Q: What does LDA give for CoNiO₂ (P2/m) (-1.2% equibiaxial strain in (001))?
A: The average volume per atom is 8.4 Å³/atom.

Task: estimate the CHGNet 0.3.0 (machine-learned potential) result for Sn₁₁VO₂₄ (Pmm2).
Answer: average volume per atom 12.2 Å³/atom

Q: What does PBE+U give for Mn₃Cu₂TeO₈ (R-3m)?
A: The average volume per atom is 12.2 Å³/atom.

Task: estimate the PET-OMat-S (machine-learned potential) result for CdSe (cadmium(II) selenide) (Fm-3m).
Answer: average volume per atom 23.7 Å³/atom
In the lab, CdSe (P63mc) shows a volume of 28.05 Å³/atom (diffraction).

Task: estimate the MACE-MPA-0 (machine-learned potential) result for TaNi₃Cu₃Ga (Pmmm) (under an applied pressure of 4 GPa).
Answer: average volume per atom 12.2 Å³/atom

Task: estimate the GFN1-xTB (tight binding) result for InGaAlP3 (Imm2) (+1.5% biaxial strain in the (001) plane).
Answer: average volume per atom 23.4 Å³/atom

Task: estimate the r2SCAN result for Sr₂HfSnO₆ (P4/mbm).
Answer: average volume per atom 13.5 Å³/atom

Task: estimate the r2SCAN result for InAl₇ (P4/mmm).
Answer: average volume per atom 17.2 Å³/atom

Task: estimate the PBEsol result for Ni₃Au₃InSn (Pmm2).
Answer: average volume per atom 16.6 Å³/atom

Q: What does PBE give for La₂CoAlO₆ (P4/mmm) (+2% equibiaxial strain in (100))?
A: The average volume per atom is 11.4 Å³/atom.

Q: What does PBEsol give for spinel CuCrTiS₄ (Imma) (+1% equibiaxial strain in (100))?
A: The average volume per atom is 17.0 Å³/atom.

Q: What does PBEsol give for Ba₃LaPb₂ (Immm) (remark: doubtful)?
A: The average volume per atom is 41.3 Å³/atom.

Task: estimate the PBEsol result for BaTiO₂S (P4/mmm) (under an applied pressure of 5 GPa).
Answer: average volume per atom 15.3 Å³/atom

Q: What does MACE-MPA-0+D3(BJ) (machine-learned potential) give for Zr₃S₂Se₄ (C2/m)?
A: The average volume per atom is 23.7 Å³/atom.

Q: What does EAM (force field) give for CuAl₅ (P-3m1) (uniaxial strain ∥ [0001]: -1.5%)?
A: The average volume per atom is 15.9 Å³/atom.

Q: What does PBEsol give for HfZrO4 (I41/a)?
A: The average volume per atom is 11.0 Å³/atom.

Q: What does r2SCAN give for CdMgSSe (P3m1) (under an applied pressure of 4 GPa)?
A: The average volume per atom is 24.1 Å³/atom.

Q: What does PET-MAD-S 1.6 (machine-learned potential) give for Pb2ZrTiO6 (P4mm) (+0.75% uniaxial strain along [110])?
A: The average volume per atom is 13.8 Å³/atom.

Q: What does MACE-MPA-0 (machine-learned potential) give for W3Re (Immm)?
A: The average volume per atom is 15.7 Å³/atom.

Task: estimate the LDA result for WGeSi (Cm).
Answer: average volume per atom 14.0 Å³/atom

Q: What does rVV10 give for SbNiS₃ (C2/m)?
A: The average volume per atom is 20.2 Å³/atom.

Q: What does LDA give for PbBe₂Ge₂ (P4/nmm)?
A: The average volume per atom is 16.2 Å³/atom.

Task: estimate the PBEsol result for CdZnTiSe4 (I-4) (-3% biaxial strain in the (001) plane).
Answer: average volume per atom 24.6 Å³/atom

Task: estimate the PBEsol result for Sr₃Cr₂O₅Br₂ (I4/mmm).
Answer: average volume per atom 16.3 Å³/atom